{"compound": "C₅GeSi₄", "space_group": "I4̄m2", "method": "GFN1-xTB (tight binding)", "remark": "without LO-TO splitting", "highest phonon wavenumber at q = 0 (without LO–TO splitting) [cm^-1]": 754}
{"compound": "O₉Pb₃TiZr₂", "space_group": "Amm2", "system": "P = 2 GPa", "method": "PET-MAD-S 1.6 (machine-learned potential)", "cell volume per atom [A^3/atom]": 14}
{"compound": "HfZrCSe", "space_group": "R3m", "method": "GGA-PBE", "remark": "doubtful: it includes the strain energy of another functional's geometry", "formation energy per atom [eV atom⁻¹]": -1.1}
{"compound": "O₄TaY", "space_group": "P2₁", "method": "PET-MAD-S 1.6+D3(BJ) (machine-learned potential)", "cell volume per atom [A^3/atom]": 12, "experiment": "O4TaY (P2/c): volume 12.21 Å³/atom (diffraction)"}
{"compound": "F₄Pb", "system": "sheet", "method": "r²SCAN+SOC", "remark": "without LO-TO splitting", "highest phonon wavenumber at q = 0 (without LO–TO splitting) [cm^-1]": 652}
{"compound": "Al₄In₂N₅P", "space_group": "P3m1", "method": "PET-MAD-S 1.6 (machine-learned potential)", "cell volume per atom [A^3/atom]": 13}
{"compound": "GeN₈Si₅", "space_group": "Pm", "system": "+2% biaxial strain parallel to (001)", "method": "GFN1-xTB (tight binding)", "cell volume per atom [A^3/atom]": 12}
{"compound": "GeO₃S", "space_group": "P2₁/m", "method": "SevenNet-l3i5 (machine-learned potential)", "remark": "doubtful: it relaxed to a cell whose proportions differ from the given one's by over 8%", "formation energy per atom [eV atom⁻¹]": -1.1}
{"compound": "CoNi₃", "space_group": "R3̄m", "method": "DFT-LDA", "electronic DOS in a window of about ±0.2 eV centered on the Fermi energy [states/eV per atom]": 1.258, "average electron speed at the Fermi level [10⁵ m/s]": 2.860, "spin polarisation of the electronic states near the Fermi level [%]": -72.00, "maximum atom-resolved spin moment [μ_B]": 1.610, "experiment": "CoNi3 (Fm-3m): ordered moment 1.9 μB (for Co, neutron diffraction)"}
{"compound": "BiGe₂S₅Sb", "system": "sheet, cell parameters taken from InGe₂SbS₅", "method": "SCAN", "theoretical energy gap [eV]": 0.9}
{"compound": "BN", "space_group": "F-43m", "system": "-1% biaxial strain in the (001) plane", "method": "CHGNet 0.3.0 (machine-learned potential)", "remark": "without LO-TO splitting", "highest phonon wavenumber at q = 0 (without LO–TO splitting) [cm^-1]": 798, "experiment": "unstrained BN (zinc blende, F-43m): highest zone-centre phonon 1055 cm⁻¹ (UV Raman)"}
{"compound": "CNbSiTi", "space_group": "R3m", "method": "MACE-MPA-0 (machine-learned potential)", "bulk modulus [GPa]": 163}
{"compound": "Ga₄K₄SSe₇", "space_group": "P3m1", "system": "P = 2 GPa", "method": "AM05", "theoretical energy gap [eV]": 0.0}
{"compound": "hexagonal GeO₂", "method": "r²SCAN", "remark": "doubtful: it includes the strain energy of another functional's geometry", "ΔE relative to I4̄m2 [meV atom⁻¹]": -28.71}
{"compound": "NV", "space_group": "P6₃/mmc", "system": "+1% biaxial strain parallel to (0001)", "method": "GGA-PBEsol", "lowest zone-centre optic mode frequency (negative when imaginary) [cm^-1]": 246.3}
{"compound": "cubic CsGeI₃", "space_group": "Pm3̄m", "method": "r²SCAN", "remark": "doubtful: differences from other cells or methods may come from unequal k-meshes, smearings or other settings", "cell volume per atom [A^3/atom]": 42, "experiment": "CsGeI3 (R3m): volume 42.79 Å³/atom (293 K, diffraction)"}
{"compound": "CN₂V₃", "space_group": "R32", "system": "cell parameters taken from Nb₃CN₂", "method": "r²SCAN", "electronic DOS in a window of about ±0.2 eV centered on the Fermi energy [states/eV per atom]": 0.811}
{"compound": "AsGa₇P₆", "space_group": "Imm2", "system": "uniaxial strain ε = -2% along [100]", "method": "MACE-MPA-0 (machine-learned potential)", "cell volume per atom [A^3/atom]": 21}
{"compound": "BrNZr", "system": "sheet, +2% in-plane biaxial strain", "method": "DFT-LDA", "electron affinity χ [eV]": 5.1}
{"compound": "SeSnTe₄Zn₄", "space_group": "R3m", "method": "GGA-PBEsol", "crystal density [g/cm^3]": 6.416, "average nearest-neighbor distance [Å]": 2.675, "a-axis lattice constant [Å]": 4.125, "cell parameter along the c axis [Å]": 51.09, "mean distance d_avg of the 6 nearest atoms from the Zn site [Å]": 2.831}
{"compound": "Ag₂Mg", "space_group": "Fd3̄m", "method": "vdW-DF", "lowest zone-centre optic mode frequency (negative when imaginary) [cm^-1]": -32.28}
{"compound": "S₃W", "space_group": "P6/mmm", "method": "GGA-PBE", "electronic DOS in a window of about ±0.4 eV centered on the Fermi energy [states/eV per atom]": 0.538}
{"compound": "InGaS3", "space_group": "Cm", "method": "PET-MAD-S 1.6 (machine-learned potential)", "remark": "doubtful: it relaxed to a cell whose proportions differ from the given one's by over 8%", "bulk modulus [GPa]": 46}
{"compound": "Cs5Cl4I", "space_group": "P4/mmm", "method": "PET-MAD-S 1.6 (machine-learned potential)", "bulk modulus [GPa]": 11}